DFT results

Task: estimate the DFT-HSE06 result for neutral antisite palladium on the gold sublattice in Sn$_{2}$AuPdLa [P$\bar{1}$] (30-atom supercell).
Answer: density of states N(E) averaged over approximately E$_{F}$ ± 0.4 eV 0.368 states/eV per atom

Task: estimate the DFT-HSE06 result for Na4NpO5 [I4/m].
Answer: calculated energy separation between the highest filled and lowest empty states 4.010 eV and largest atomic spin magnetic moment 0.993 μB

Q: What does HSEsol give for the Zr$_{4}$CN$_{3}$ (110) surface [P4/mmm] (slab thickness = 9.2 Å) (remark: doubtful: it includes the strain energy of another functional's geometry)?
A: The surface energy is 1.72 J/m2.

Task: estimate the DFT-r2SCAN result for the Al$_{2}$BaS$_{4}$ (100) surface [I422] (slab thickness = 3.8 Å).
Answer: electron affinity χ 2.58 eV

Task: estimate the HSE12s result for AlZnZr$_{2}$ [Amm2].
Answer: density of states N(E) averaged over approximately E$_{F}$ ± 0.2 eV 0.687 states/eV per atom and Fermi velocity averaged over the Fermi surface 4.439 10⁵ m/s

Task: estimate the DFT-PBEsol result for the VTiO$_{4}$ (001) surface [C2/m] (slab thickness = 18.5 Å).
Answer: surface energy 0.65 J/m2

Task: estimate the r²SCAN-L result for Fe2Rh2Pt5 [Fmmm].
Answer: calculated electronic band gap 0.00 eV

Q: What does TASK give for a neutral vacancy on the vanadium sublattice in RuMoVTa [P4mm] (32-atom supercell)?
A: The density of states N(E) averaged over approximately E$_{F}$ ± 0.4 eV is 0.556 states/eV per atom.

Q: What does DFT-r2SCAN give for the PtZr$_{2}$Si$_{2}$ (100) surface [Immm] (slab thickness = 5.7 Å)?
A: The work function φ is 4.13 eV.

Task: estimate the r²SCAN+rVV10 result for an atomically thin sheet of ScGeSe$_{3}$ [Cmc2$_{1}$] (thickness of 2 layers).
Answer: density of states N(E) averaged over approximately E$_{F}$ ± 0.2 eV 0.224 states/eV per atom

Task: estimate the HSEsol result for a (100) slab of Zn$_{4}$Pt$_{2}$Ba (film thickness ~8 Å, plane indexed on the ordered lattice, Cd replacing the outermost Zn atoms).
Answer: calculated electronic band gap 0.00 eV

Q: What does DFT-r2SCAN give for In$_{4}$PdLa [Cmcm]?
A: The a-axis lattice constant is 4.598 Å, the lattice constant b is 17.07 Å, the unit-cell edge length c is 7.375 Å, the density is 8.086 g/cm³, the nearest-neighbor distance averaged over all atoms is 2.850 Å and the shortest interatomic contact is 2.652 Å.
As measured, In4PdLa (Cmcm) has a = 4.546, b = 16.921, c = 7.31 Å (single crystal, single-crystal X-ray diffraction, on the paper's own axes).